Within vdW-DF2, ordered Mg0.5Zn0.5Sc2Ag (R-3m) is found to have an atomic volume of 21.5 Å³/atom.

Al2SSe2 (I4_1md) (under an applied pressure of 2 GPa) was studied in PBEsol, where its atomic volume equals 25.1 Å³/atom.

Within PBEsol, Sc4CoNi3Ga8 (Cm) is found to have an atomic volume of 15.0 Å³/atom.

In experiments on CsLuCdTe3 (Cmcm), the volume is 36.40 Å³/atom (293 K, diffraction). Within r²SCAN, CsLuCdTe3 (Cmcm) is found to have an atomic volume of 37.6 Å³/atom.

Experiment gives C20H17ClN2O4 (P1) at ambient pressure a volume of 10.29 Å³/atom (296 K, diffraction). Within MACE-MPA-0+D3(BJ) (machine-learned potential), C20H17ClN2O4 (P1) (at 8 GPa) is found to have an atomic volume of 7.9 Å³/atom.

YRh2B2C (I4/mmm) (under an applied pressure of 10 GPa) was studied in r²SCAN, where its atomic volume equals 11.7 Å³/atom.

In the lab, unstrained Ba3SnO (Pm-3m) shows a volume of 32.34 Å³/atom (diffraction). cubic antiperovskite Ba3SnO (biaxial ε∥ = -3%, (001) plane) was studied in PET-MAD-S 1.6 (machine-learned potential), where its atomic volume equals 31.2 Å³/atom.

Ag2ZnI4 (Aem2) was studied in PET-MAD-S 1.6 (machine-learned potential), where its atomic volume equals 35.8 Å³/atom.

BaCu2SnGe (I4mm) (biaxial ε∥ = -1.2%, (001) plane) was studied in r²SCAN, where its atomic volume equals 21.7 Å³/atom.

Within rev-vdW-DF2, Sn3Se4Te2 (P3m1) is found to have an atomic volume of 28.5 Å³/atom.

Ba4CuAgAu2O8 (I4/mmm) (under an applied pressure of 10 GPa) was studied in PBEsol, where its atomic volume equals 15.5 Å³/atom.

As measured, IrS2 (Pnma) has a volume of 16.54 Å³/atom (diffraction). Within LDA, pyrite-type IrS2 is found to have an atomic volume of 15.0 Å³/atom.

As measured, C6H12 (P21/c) at ambient pressure has a volume of 8.02 Å³/atom (110 K, diffraction). Within HSE06+D3, C6H12 (P2_1/c) (under an applied pressure of 3 GPa) is found to have an atomic volume of 6.3 Å³/atom.

Within r²SCAN, ordered CdS0.6Se0.2Te0.2 (R3m) is found to have an atomic volume of 22.3 Å³/atom.

Within r²SCAN, Cu2ZnSi2 (C2/m) is found to have an atomic volume of 14.6 Å³/atom.

Mg2Cd3ZnS6 (P2/m) (-1% uniaxial deformation along [001]) was studied in PET-OMat-S (machine-learned potential), where its atomic volume equals 19.8 Å³/atom.

Within r²SCAN, MgSnPBi (I212121) is found to have an atomic volume of 30.3 Å³/atom.

Within PBEsol, FeBiO4 (I4_1/a) is found to have an atomic volume of 12.3 Å³/atom.

Sr3Mg2Ag2Bi4 (P-3m1) was studied in rSCAN, where its atomic volume equals 31.4 Å³/atom.

Within SevenNet-l3i5 (machine-learned potential), TaTiMn (Imma) is found to have an atomic volume of 15.0 Å³/atom.

Mo3Ru3AgAl (Pmm2) was studied in HSE06, where its atomic volume equals 14.7 Å³/atom.

Within PET-MAD-S 1.6 (machine-learned potential), Co4Ru5 (I4/mmm) (-1% uniaxial deformation along [110]) is found to have an atomic volume of 12.0 Å³/atom.

CSe2 (Cmce) (under an applied pressure of 4 GPa) was studied in r2SCAN+D3(BJ), where its atomic volume equals 22.4 Å³/atom.

Within PET-MAD-S 1.6+D3(BJ) (machine-learned potential), C10H8Br2F2N2Pt (P-1) (under an applied pressure of 0.5 GPa) is found to have an atomic volume of 11.7 Å³/atom.

In experiments on unstrained Na2Ba2UO2S4 (P-1), the volume is 22.92 Å³/atom (100 K, diffraction). Na2Ba2UO2S4 (P-1) (+2.4% uniaxial deformation along [001]) was studied in PBEsol, where its atomic volume equals 22.9 Å³/atom.

Within MACE-MPA-0 (machine-learned potential), Sr2CuNiO3Se (P4/nmm) is found to have an atomic volume of 16.4 Å³/atom.

Within SevenNet-0 (machine-learned potential), ordered Ba0.5Sr0.5CoO3 (P4/mmm) (P4/mmm symmetry prior to optimization) is found to have an atomic volume of 12.2 Å³/atom.

Within r2SCAN+D3(BJ), RuBi4Br2 (I4/m) (remark: doubtful: the cell's symmetry or starting geometry may have kept it from a lower structure) is found to have an atomic volume of 31.5 Å³/atom.

As measured, C6H3I3 (P212121) at ambient pressure has a volume of 18.62 Å³/atom (161 K, diffraction). Within HSE06+D3, C6H3I3 (P2_12_12_1) (under an applied pressure of 6 GPa) is found to have an atomic volume of 14.4 Å³/atom.

Experimentally, C6H12N3OP (R3m) at ambient pressure has a volume of 7.89 Å³/atom (diffraction). C6H12N3OP (R3m) (under an applied pressure of 8 GPa) was studied in HSE06+D3, where its atomic volume equals 6.2 Å³/atom.

Ti3VCrN5 (R3m) was studied in MACE-MPA-0 (machine-learned potential), where its atomic volume equals 9.1 Å³/atom.

In experiments on unstrained Ga2Se3 (Cc), the volume is 24.56 Å³/atom (diffraction). Ga2Se3 (P61) (-0.5% biaxial strain in the (10-10) plane) was studied in PBEsol, where its atomic volume equals 24.5 Å³/atom.